Crystal & Space group & Method & Remark & Result & experiment \\
\hline
B20 RuGe & - & r2SCAN meta-GGA & - & net moment 0.00 μB/atom & - \\
Cr(SO4)F & #15 & r²SCAN+U & - & largest atomic moment 2.39 μB; magnetisation 0.00 T; lead of parallel spins over the best other order -3 meV per magnetic atom & - \\
YAgSe2 & #19 & r2SCAN meta-GGA & - & density 5.91 g/cm³; energy above competing phases 9 meV/atom; cohesive energy 4.44 eV/atom & density = 5.79 g/cm³ (orthorhombic, AgErSe2 type, X-ray density) \\
Ga2TeS2 & #109 & HSE06 hybrid DFT & - & theoretical least direct gap 3.17 eV & - \\
Na2LiVO4 & #7 & GGA-PBE & - & net moment 0.00 μB/atom & - \\
Sr3ThAs2Te2 & #166 & r²SCAN+rVV10 & - & energy of formation -1.80 eV/atom & - \\
Pb2ThGe2O8 & #143 & r2SCAN meta-GGA & - & density 7.25 g/cm³; energy above competing phases 80 meV/atom; cohesive energy 5.39 eV/atom & - \\
Au2Pb & Fd-3m & r2SCAN meta-GGA & - & volume 21.7 Å³/atom & volume = 20.75 Å³/atom (diffraction) \\
PO2Cl3 & #4 & r²SCAN+D4 & - & density 2.08 g/cm³; energy above competing phases 183 meV/atom & - \\
RbNiAlF7 & #99 & r2SCAN meta-GGA & - & net moment 0.10 μB/atom & - \\
NdAu4Sb12 & Im-3 & r2SCAN meta-GGA & 4f moments left out & net moment 0.00 μB/atom & - \\
La9Ni2As8 & R-3m & r2SCAN meta-GGA & - & energy of formation -1.56 eV/atom & - \\